Computed values

triclinic Bi1 O6 Y3 (P1, #1) | r2SCAN+rVV10 | mean atomic volume 15.3 Å³/atom
rhombohedral Be4 Mg3 P4 S1 (R-3m, #166) | r2SCAN+rVV10 | formation enthalpy -0.76 eV atom⁻¹
rhombohedral Mg1 N1 P1 S2 (R-3, #148) | r2SCAN+rVV10 | mean atomic volume 18.5 Å³/atom
Li2(B2H7)(BH4) (Cmmm) | r2SCAN meta-GGA | mean atomic volume 9.3 Å³/atom
AlAsO4 (C2221) | HSE06 hybrid DFT | mean atomic volume 16.1 Å³/atom [expt.: AlAsO4 (P3121): volume = 13.63 Å³/atom (293 K, diffraction)]
orthorhombic Ga3 Mg4 Mn3 (Cmmm, #65) | r2SCAN meta-GGA | mean atomic volume 17.6 Å³/atom
hexagonal O5 Ti1 Zn4 (P-6m2, #187) | r2SCAN+U | magnetic moment per atom 0.04 μB per atom
orthorhombic Mg5 N2 Te2 (Imma, #74) | r2SCAN+rVV10 | mean atomic volume 18.2 Å³/atom
BiSb (Pnma) | r2SCAN+D4 | mean atomic volume 34.0 Å³/atom
Fe2SBr2 (C2/m) | r2SCAN meta-GGA | mean atomic volume 21.4 Å³/atom
tetragonal Rh2 S6 Si1 Zn1 (I4_1/amd, #141) | r2SCAN+rVV10 | theoretical density 4.57 g/cc | energy above the convex hull of competing phases 4 meV atom⁻¹ | cohesion energy 4.40 eV atom⁻¹
Ti3Mo2C3N2 (R-3m) | r2SCAN meta-GGA | magnetic moment per atom 0.00 μB per atom
orthorhombic Ni5 Sr1 (Pnma, #62), (201) surface plane | r2SCAN meta-GGA | surface formation energy 1.50 J/m²
orthorhombic Co2 Fe1 Pd2 Rh1 (Amm2, #38) | r2SCAN meta-GGA | theoretical density 10.23 g/cc | energy above the convex hull of competing phases 68 meV atom⁻¹ | cohesion energy 4.67 eV atom⁻¹ | electronic density of states at the Fermi level N(EF) 0.73 per eV per atom
orthorhombic Al1 Re1 Ti2 (Cmcm, #63) | r2SCAN meta-GGA | formation enthalpy -0.55 eV atom⁻¹
FeScGaIrO6 (P31m) | r2SCAN meta-GGA | maximum on-site magnetic moment 3.59 μB | net magnetization 0.00 T | energy change from FM to the most stable non-FM ordering -271 meV per magnetic atom